H5NCl2 (space group Imm2) by vdW-DF3-opt1 -> formation energy from the elements -0.7 eV atom⁻¹
BiScO3 (space group R3c) by rSCAN -> volume 14 Å³ per atom [lab value: BiScO3 (C2): volume 13.73 Å³/atom (diffraction)]